First-principles data

Calculations on Cs2Sn2BrCl5 in I4/mmm, #139 with GGA-PBEsol yield a volume per atom of 34 Å³/atom.
With GGA-PBE, we obtain for hexagonal LiO in P6_3/mmc, #194 (+1.6% uniaxial strain along [11-20]) a volume per atom of 8 Å³/atom. Experimentally, unstrained LiO (P63/mmc) has a volume of 8.37 Å³/atom (diffraction).
Calculations on V9Co2As4 in P4/mbm, #127 with GGA-PBE yield a volume per atom of 14 Å³/atom.
Calculations on ordered Zr0.2Ti0.8N in Immm, #71 (-1% biaxial strain in the (001) plane) with GFN1-xTB (tight binding) yield a volume per atom of 9 Å³/atom.